{"formula": "Y2Pt2Te5", "sg": "C2/m", "case": "no spin", "xc": "r2SCAN+rVV10", "volume [Å³/atom]": 29.5}
{"formula": "ScSb3Te6", "sg": "P2_1/c", "xc": "r2SCAN+rVV10", "volume [Å³/atom]": 32.5}
{"formula": "Cr3Ru2Al8", "sg": "I-43m", "xc": "r2SCAN", "volume [Å³/atom]": 14.6}
{"formula": "Mg2NbN3", "sg": "Cmc2_1", "xc": "r2SCAN", "volume [Å³/atom]": 13.2}
{"formula": "Nb5Se4", "sg": "I4/m", "xc": "r2SCAN", "volume [Å³/atom]": 18.9}
{"formula": "zinc silicate", "sg": "I-42d", "xc": "HSE06", "volume [Å³/atom]": 11.4, "measured": "Zn2SiO4 (R-3): volume = 12.42 Å³/atom (diffraction)"}
{"formula": "Ni2InAlO5", "sg": "C2/m", "xc": "r2SCAN+U", "volume [Å³/atom]": 10.6}
{"formula": "Zn3CoTe5", "sg": "P2_1", "xc": "r2SCAN+rVV10", "volume [Å³/atom]": 26.4}
{"formula": "barium zirconium selenide", "sg": "Pnma", "xc": "r2SCAN+rVV10", "volume [Å³/atom]": 28.1}
{"formula": "Ru2AgP3", "sg": "P2_1/m", "case": "ISPIN = 1", "xc": "r2SCAN+rVV10", "volume [Å³/atom]": 14.8}
{"formula": "In2BiAs", "sg": "I-42d", "xc": "r2SCAN+rVV10", "volume [Å³/atom]": 32.6}
{"formula": "LiMgH3", "sg": "Pmma", "xc": "r2SCAN", "volume [Å³/atom]": 9.8}
{"formula": "Ti2GeO2", "sg": "P6_3/mmc", "xc": "r2SCAN", "volume [Å³/atom]": 12.7}
{"formula": "Ge5OSe4", "sg": "Pnma", "xc": "r2SCAN+rVV10", "volume [Å³/atom]": 22.4}
{"formula": "Cu2ZnMnIn2O6", "sg": "Pm", "xc": "r2SCAN+U", "volume [Å³/atom]": 13.3}
{"formula": "ScVMoO7", "sg": "P21/c", "xc": "r2SCAN+rVV10", "volume [Å³/atom]": 14.9}
{"formula": "Nb6Si", "sg": "C2/m", "xc": "r2SCAN", "volume [Å³/atom]": 17.5}
{"formula": "Ba2TiSiP4", "sg": "Fddd", "xc": "r2SCAN", "volume [Å³/atom]": 26.4}
{"formula": "InGeSbO6", "sg": "P312", "xc": "r2SCAN", "volume [Å³/atom]": 11.3}
{"formula": "AlGe2MoN5", "sg": "Cmc2_1", "xc": "r2SCAN", "volume [Å³/atom]": 10.9}
{"formula": "NiGeWO6", "sg": "Pbcn", "xc": "r2SCAN+U", "volume [Å³/atom]": 10.2}
{"formula": "Zr2Te3F2", "sg": "P-1", "xc": "r2SCAN+rVV10", "volume [Å³/atom]": 24.9}
{"formula": "WNiBe", "sg": "Pnma", "xc": "r2SCAN", "volume [Å³/atom]": 10.9}
{"formula": "Sc3Ge2", "sg": "P2_1/c", "xc": "r2SCAN", "volume [Å³/atom]": 20.1}
{"formula": "Ru2IrO7", "sg": "P21/c", "xc": "r2SCAN+rVV10", "volume [Å³/atom]": 10.9}
{"formula": "InZrSbO6", "sg": "P2_1", "xc": "r2SCAN+rVV10", "volume [Å³/atom]": 11.9}
{"formula": "SrCuZnF7", "sg": "Imma", "xc": "r2SCAN", "volume [Å³/atom]": 13.7}
{"formula": "AgGaSiO5", "sg": "P4/nmm", "xc": "r2SCAN", "volume [Å³/atom]": 11.8}
{"formula": "Y2IrSe5", "sg": "P-1", "case": "no spin", "xc": "r2SCAN+rVV10", "volume [Å³/atom]": 22.1}
{"formula": "Cu3Ti2Os2O12", "sg": "Pn-3", "xc": "r2SCAN+U", "volume [Å³/atom]": 10.5}
{"formula": "La2HfO4", "sg": "Pbam", "xc": "r2SCAN+rVV10", "volume [Å³/atom]": 14.8}
{"formula": "Bi2Ge2S5", "sg": "Pnma", "xc": "r2SCAN+rVV10", "volume [Å³/atom]": 23.0}